crystal; symmetry; system; functional; remark; result; expt.
Mn₃Mo₂VC₄; No. 38; -; PBE; -; "lattice parameter a 3.493 angstrom; b-axis lattice constant 7.285 angstrom; c 7.324 angstrom"; -
WGaIn₇Se₇; No. 156; -; r2SCAN+rVV10; -; mean atomic volume 27.5 Å3/atom; -
ScNbSiGe; Pmc21; -; PBEsol; -; mean atomic volume 16.5 Å3/atom; -
VZrS₂Se₂; No. 164; -; PBE+D3(BJ); -; heat of formation -1.05 eV per atom; -
Ru₂LaKO₆; No. 123; under +3.6% shear between [110] and [001]; AM05; doubtful; magnetization M 0.00 μ_B/atom; -
CO2; P63/mmc; -; mBJ; -; theoretical minimum direct energy gap 4.821 eV; -
VInO₄; No. 65; -; r2SCAN; doubtful: it includes the strain energy of another functional's geometry; heat of formation -2.12 eV per atom; -
RuSi₂; No. 225; using the NiSi₂ cell parameters; PBE; without LO-TO splitting; ω_max(Γ) 346 cm⁻¹; -
Zn₂CdO₃; No. 8; under +2.25% shear between [100] and [010]; rSCAN; -; theoretical electronic band gap 0.64 eV; -
PtHf₄S₈TeSe; -; 2D sheet, +1.5% equibiaxial in-plane strain; PBE; -; "mean NN distance 2.544 angstrom; thickness t measured between outermost atomic centres 3.548 angstrom; minimum first-shell coordination distance d_min of Se 2.656 angstrom; distance from Se to its farthest first-shell neighbor 2.729 angstrom"; -
La3Si2N3O4; I-4m2; -; PET-OMAD-S (machine-learned potential); -; lowest zone-center optical phonon frequency (negative if imaginary) 42.34 cm⁻¹; -
SnK₄S₄; No. 215; -; PBEsol; -; static dielectric constant 9.1; -
La2TiFeO6; P4/mmm; -; HSE06; doubtful: the run may have ended in a false, metastable or unconverged electronic or spin state; largest local spin magnetic moment μ_spin 1.562 μ_B; -
simple cubic Bi; Pm-3m; -; r2SCAN+D3(BJ); -; mean atomic volume 33.7 Å3/atom; Bi (R-3m): volume = 34.99 Å³/atom (4 K, diffraction)
In₂BAlAs₄; No. 156; -; PET-OMat-S (machine-learned potential); -; heat of formation 0.01 eV per atom; -
AuAgTi₆; No. 123; ordering with P4/mmm symmetry, 33% of pairs unlike; optB86b-vdW; doubtful: it includes the strain energy of another functional's geometry; ΔE relative to the Fm-3m configuration 1.486 meV/atom; -
ordered Mg₀.₅Cd₀.₅S₀.₆₂₅Se₀.₃₇₅; No. 160; using the Mg₄Zn₄S₅Se₃ cell parameters; PBE; -; theoretical electronic band gap 1.18 eV; -
B4N3As; P3m1; -; PBEsol; -; "ρ_calc 4.460 g/cm³; mean NN distance 1.618 angstrom; lattice parameter a 2.701 angstrom; c 9.439 angstrom; average distance from the As site to its 4 nearest neighbors 1.974 angstrom"; -
Cd5ZnS5Se; P2; -3% uniaxial strain along [001]; HSE06@PBE; -; theoretical minimum direct energy gap 1.938 eV; -
ordered Mg₀.₅Cd₀.₅Sn₀.₅Ge₀.₅O₃; No. 146; -3% biaxial strain parallel to (0001); PBE0@PBE; -; theoretical electronic band gap 4.17 eV; -
GaCuAsBr; No. 24; under +1.12% shear between [100] and [010]; PBE; doubtful: the gap is so narrow that the bands may be crossed or inverted; theoretical minimum direct energy gap 0.180 eV; -
InB₂N₃; No. 36; -0.75% biaxial strain parallel to (100); PBE0@PBE; -; theoretical electronic band gap 2.94 eV; -
Cu₃SmBa₂O₇; No. 47; -1% biaxial strain parallel to (001); PET-OMat-S (machine-learned potential); -; "strain energy 2.358 meV/atom; mean in-plane stress σ∥ (positive = tensile) -2.763 GPa"; -
ordered In₀.₅Ga₀.₂₅Al₀.₂₅N; No. 156; -0.5% biaxial strain parallel to (0001); LDA; -; mh* (harmonic average over directions) 0.290 m_e; -
ZnCdMgTe₃; No. 156; +0.5% biaxial strain parallel to (0001); PBEsol; -; mh* (harmonic average over directions) 0.210 m_e; -
InAlTe3; P63/mmc; -; PET-OMAD-S (machine-learned potential); -; mean atomic volume 30.8 Å3/atom; -
Sn₂TiS₃Se₃; No. 156; +1.6% biaxial strain parallel to (0001); LDA; doubtful: the gap is so narrow that the bands may be crossed or inverted; theoretical minimum direct energy gap 0.289 eV; -
zinc blende BP; -; -1.5% biaxial strain parallel to (111); PBEsol; -; "lattice parameter a 4.481 angstrom; ρ_calc 3.085 g/cm³; mean NN distance 1.935 angstrom; minimum first-shell coordination distance d_min of B 1.935 angstrom; distance from B to its farthest first-shell neighbor 1.955 angstrom; out-of-plane strain normal to (111) 0.324 %"; "unstrained BP (sphalerite, F-43m): density = 2.9 g/cm³ (low-temperature form); unstrained BP (zinc blende, F-43m): a = 4.538 Å (single crystal, 100 K, single-crystal XRD)"
ordered W₀.₅Mo₀.₅SSe; No. 187; [1-100] axis strained uniaxially by -2%; GFN1-xTB (tight binding); -; "strain energy 3.830 meV/atom; σ_uniaxial (tensile > 0) -3.422 GPa"; -
SnMgN₂; No. 160; -; PBE; without LO-TO splitting; ω_max(Γ) 643 cm⁻¹; -
Cu₃Co; No. 166; -4.5% biaxial strain parallel to (11-20); PBEsol; -; "c 23.67 angstrom; ρ_calc 9.788 g/cm³; mean NN distance 2.402 angstrom; minimum first-shell coordination distance d_min of Cu 2.401 angstrom; distance from Cu to its farthest first-shell neighbor 2.608 angstrom; out-of-plane strain normal to (11-20) 4.772 %"; -
Ru2IrNiSi8; P2/m; -0.5% biaxial strain in the (001) plane; PBEsol; -; mean atomic volume 14.4 Å3/atom; -